First-principles data

formula	space group	theory	volume [A^3/atom]	experiment
TiZr2Hf3N6	P2/m	PET-OMat-S (machine-learned potential)	11.5	-
4H-Ge	P6_3/mmc	DFT (PBE)	23.9	Ge (Fd-3m): volume = 22.64 Å³/atom (298 K, diffraction)
CuPt-ordered In2AsSb	R3m	DFT-LDA	30.1	-
lautite (CuAsS)	-	PET-MAD-S 1.6 (machine-learned potential)	19.3	volume = 19.35 Å³/atom (298 K, diffraction)
CrTiC2	R-3m	PET-OMat-S (machine-learned potential)	9.3	-
ordered Al0.25In0.75N	P6_3mc	PET-OMat-S (machine-learned potential)	14.5	-
Ba2SrSn3O9	P-3m1	rigid-ion Morse (force field)	13.9	-
fluorite-type SrCl2	Fm-3m	PBE+D4	28.2	volume = 28.30 Å³/atom (diffraction)